{"compound": "Rh6CoPt2", "system": "film, in (100) orientation,, ca. 11 Å thick, in the ordered crystal's own setting", "method": "hybrid DFT (HSE06)", "remark": "doubtful", "work function φ [eV]": 4.51}
{"compound": "PtNi2Cu3", "space_group": "R-3m", "method": "r²SCAN+rVV10", "density of states within about 0.4 eV of the Fermi energy [states/eV per atom]": 0.719, "degree of spin polarisation around EF [%]": -50.24, "max. atomic spin moment ms [μ_B]": 0.684}
{"compound": "Sr3Al2SnO9", "space_group": "P-3m1", "method": "MACE-MPA-0 (machine-learned potential)", "average volume per atom [Å³/atom]": 12.2}
{"compound": "Y2H2ClI3", "space_group": "P3m1", "system": "neutral H interstitial, 32-atom cell", "method": "HSEsol", "calculated width of the largest electronic gap close to EF [eV]": 2.408, "calculated occupied-unoccupied gap [eV]": 1.027, "total spin magnetic moment of the cell [μ_B]": 1, "max. atomic spin moment ms [μ_B]": 0.090}
{"compound": "PtTa2S6", "space_group": "C2/m", "system": "Sb on the S site (SbS) (site 2 of 3), sublattice concentration 1/18", "method": "BEEF-vdW", "remark": "doubtful: it includes the strain energy of another functional's geometry", "ΔE_sub [eV]": 1.79}
{"compound": "La2MnPt9", "space_group": "P4/mmm", "system": "neutral vacancy on the Pt sublattice (VPt) (site 2 of 4), 24-atom cell, chemical potentials of the pure elements", "method": "SevenNet-l3i5 (machine-learned potential)", "formation energy E_f [eV]": 0.52}
{"compound": "ZrGa2(010) slab", "space_group": "Cmmm", "system": "t_film = 12.8 Å", "method": "AM05", "remark": "doubtful: it includes the strain energy of another functional's geometry", "surface energy γ [J/m2]": 1.41}
{"compound": "Ba3CaPt6Cu2", "space_group": "R3m", "method": "SevenNet-0 (machine-learned potential)", "average volume per atom [Å³/atom]": 20.8}
{"compound": "Sc3ZnAl2(110) slab", "space_group": "P4/mmm", "system": "t_film = 9.3 Å", "method": "vdW-DF3-opt2", "density of states within about 0.2 eV of the Fermi energy [states/eV per atom]": 0.740}
{"compound": "Nb2MoGa2", "space_group": "P4/mbm", "system": "neutral H at an interstitial site (H_i), 30 atoms per supercell", "method": "hybrid DFT (HSE06)", "density of states within about 0.4 eV of the Fermi energy [states/eV per atom]": 0.333}
{"compound": "Pd4Cu3Sn2(100) slab", "space_group": "C2/m", "system": "t_film = 8.0 Å", "method": "SevenNet-l3i5 (machine-learned potential)", "surface energy γ [J/m2]": 1.18}
{"compound": "Y4Au3Zn(110) slab", "space_group": "P4/mmm", "system": "t_film = 7.5 Å", "method": "DFT (r2SCAN)", "work function φ [eV]": 3.40}
{"compound": "PbSnSe2(100) slab", "space_group": "P4/nmm", "system": "t_film = 8.7 Å", "method": "MS0", "calculated lowest direct band-gap energy E_dir [eV]": 0.935}
{"compound": "Na2LaBiTe4", "space_group": "P2/m", "system": "neutral La antisite on the Na site (LaNa) (site 2 of 2), 32-atom cell, chemical potentials of the pure elements", "method": "DFT-LDA", "remark": "doubtful: it includes the strain energy of another functional's geometry", "formation energy E_f [eV]": -0.65}
{"compound": "Ir3CoSi2", "space_group": "Pmc21", "system": "(110) surface, 3.5 Å film", "method": "HSEsol", "remark": "doubtful", "work function φ [eV]": 4.98}
{"compound": "YZnAsO", "space_group": "R-3m", "method": "SevenNet-0 (machine-learned potential)", "C44 [GPa]": 27.01, "polycrystalline Poisson's ratio ν (Hill average)": 0.331, "longitudinal wave velocity of the polycrystalline aggregate [km/s]": 4.665, "polycrystalline transverse sound velocity [km/s]": 2.347, "θD from elastic constants [K]": 300.0}
{"compound": "NbPd2", "space_group": "Immm", "system": "Bi on the Nb site (BiNb), sublattice concentration 1/9", "method": "optB88-vdW", "density of states within about 0.4 eV of the Fermi energy [states/eV per atom]": 0.682}
{"compound": "Rb2CaMgSb2", "space_group": "P-4m2", "system": "neutral Rb antisite on the Ca site (RbCa), 24 atoms per supercell", "method": "r²SCAN+D4", "total spin magnetic moment of the cell [μ_B]": 1, "max. atomic spin moment ms [μ_B]": 0.150}
{"compound": "CaAg2In2", "space_group": "Fmmm", "system": "Ga on the In site (GaIn) (5-fold site), sublattice concentration 1/12", "method": "DFT (r2SCAN)", "remark": "doubtful: it includes the strain energy of another functional's geometry", "ΔE_sub [eV]": -0.07}
{"compound": "Y3Sc4N7", "space_group": "Immm", "system": "C on the N site (CN) (site 3 of 4), sublattice concentration 1/14", "method": "DD-r²SCANH", "remark": "doubtful: a missing or small moment may come from starting with too little spin, or none", "calculated occupied-unoccupied gap [eV]": 0.000, "total spin magnetic moment of the cell [μ_B]": 0.234, "max. atomic spin moment ms [μ_B]": 0.072}
{"compound": "magnesium sulfide", "space_group": "Pmmn", "method": "PBEsol+D3", "calculated width of the largest electronic gap close to EF [eV]": 3.156, "calculated occupied-unoccupied gap [eV]": 3.156}
{"compound": "CsRbI2Cl12", "space_group": "R-3m", "method": "hybrid DFT (HSE06)", "strong optical absorption onset E_onset at 10 μm⁻¹ [eV]": 3.088, "reflectance at 589 nm [%]": 13.95, "index of refraction at 589 nm": 2.192, "optical extinction coefficient at a wavelength of 589 nm": 0.000, "index of refraction at 193 nm": 0.880, "optical extinction coefficient at a wavelength of 193 nm": 1.810}
{"compound": "Mg5In6Al(001) slab", "space_group": "Immm", "system": "t_film = 13.6 Å", "method": "BEEF-vdW", "work function φ [eV]": 4.09}
{"compound": "Cu2AsO4", "space_group": "I41/amd", "method": "DFT (PBEsol)", "density of states within about 0.4 eV of the Fermi energy [states/eV per atom]": 0.336, "degree of spin polarisation around EF [%]": -64.02, "max. atomic spin moment ms [μ_B]": 0.356}
{"compound": "TeOF2", "space_group": "Pca21", "system": "N on the O site (NO), doped with 12.5% nitrogen", "method": "HSE06+D3(BJ)", "remark": "doubtful", "calculated width of the largest electronic gap close to EF [eV]": 2.387}
{"compound": "strontium telluride(10-10) slab", "space_group": "P63/mmc", "system": "t_film = 15.9 Å", "experimental value": "SrTe (Fm-3m): electron affinity = 2.4 eV (temperature dependence of conductivity and thermionic emission)", "method": "PBEsol+D3(BJ)", "E_vac − E_CBM [eV]": 3.35}
{"compound": "In5P3Sb2", "space_group": "C2", "system": "(100) surface, 14.5 Å film", "method": "r²SCAN+D3(BJ)", "ionization energy [eV]": 4.53}
{"compound": "Al8P5As3", "space_group": "Pm", "method": "hybrid DFT (HSE06)", "average volume per atom [Å³/atom]": 21.4}
{"compound": "CoNiW2P4", "space_group": "P-3m1", "method": "PET-OMat-S (machine-learned potential)", "remark": "without LO-TO splitting", "highest-frequency Γ mode without LO–TO splitting [cm-1]": 388}
{"compound": "PdPtAs4(001) slab", "space_group": "P21/c", "system": "t_film = 9.0 Å", "method": "DFT (r2SCAN)", "surface energy γ [J/m2]": 1.05}
{"compound": "YbCrO3", "space_group": "Pnma", "system": "N substituting for O (5-fold site), 1 in 24", "method": "DFT (PBEsol)", "cell length a [Å]": 5.487, "cell parameter along the b axis [Å]": 7.403, "c-axis lattice parameter [Å]": 5.115, "average distance from the dopant site to its 2 nearest neighbors [Å]": 1.857, "ΔV_atom/V_atom [%]": -0.118}
{"compound": "Hf3ZrFe4(110) slab", "space_group": "P4/mmm", "system": "t_film = 6.6 Å", "method": "DFT (r2SCAN)", "degree of spin polarisation around EF [%]": -48.24, "max. atomic spin moment ms [μ_B]": 2.400}